| formula | space group | system | method | result | experiment |
|---|---|---|---|---|---|
| AgAu2Sn | F-43m | - | PBEsol | average band velocity magnitude at E_F 9.298 10⁵ m/s | - |
| Mn2Co4SiSb | R-3m | - | PBE | calculated band gap 0.0 eV | - |
| cubic BaTiO3 | Pm-3m | - | LDA | volume per atom 12 Å3/atom | volume 12.89 Å³/atom (diffraction) |
| TiZrO4 | R-3m | at a pressure of 20 GPa | PBEsol | volume per atom 9 Å3/atom | - |
| MgCd2ZnTe4 | Pm | at a pressure of 3 GPa | GLLB-SC | average electron effective mass 0.13 m_0 | - |
| TaMo2ReS8 | Pmm2 | - | rev-vdW-DF2 | average electron effective mass 0.65 m_0 | - |
| NaAgClBr | R3m | - | RPBE | softest optical mode frequency at q = 0 (negative if unstable) 52.90 1/cm | - |
| Mg2Hg2SeTe3 | Fmm2 | - | PBE | average electron effective mass 0.07 m_0 | - |